HgPbSeTe [#160] was studied in DFT-PBE, where its volume equals 39.3 Å³/atom. Ga₄Ti₅ [#193] (under uniaxial strain of +2% in the [0001] direction) was studied in DFT (r2SCAN), where its volume equals 16.1 Å³/atom. Experimentally, unstrained Ga4Ti5 (P63/mcm) has a volume of 16.21 Å³/atom (diffraction). Within DFT (LDA), beta-tin Si [#141] is found to have a volume of 15.0 Å³/atom. Measurements on Si (Fd-3m) find a volume of 20.02 Å³/atom (diffraction). Within PET-OMat-S (machine-learned potential), Co₅Fe₄Ni [#123] is found to have a volume of 11.3 Å³/atom. Cd₃MgS₂Se₂ [#156] was studied in DFT (r2SCAN), where its volume equals 26.4 Å³/atom. monoclinic HfO2 [P21/c] (-3% biaxial strain in the (001) plane) was studied in DFT-PBEsol, where its volume equals 11.1 Å³/atom. In experiments on unstrained HfO2 (P21/c), the volume is 11.53 Å³/atom (diffraction). Within PET-MAD-S 1.6 (machine-learned potential), MoSiC2 [P3m1] (+2% biaxial strain in the (10-10) plane) is found to have a volume of 11.9 Å³/atom. Within PBE+D3(BJ), BiSbTe3 [R3m] is found to have a volume of 32.5 Å³/atom. MoN₂Ta [#187] was studied in AM05, where its volume equals 10.2 Å³/atom. MoO₆W [#103] was studied in DFT (r2SCAN), where its volume equals 13.6 Å³/atom. Within PET-OMAD-S+D3(BJ) (machine-learned potential), CdNaP [#186] is found to have a volume of 23.6 Å³/atom. GeSiO4 [C2] (-0.75% biaxial strain in the (001) plane) was studied in rigid-ion Morse (force field), where its volume equals 17.2 Å³/atom.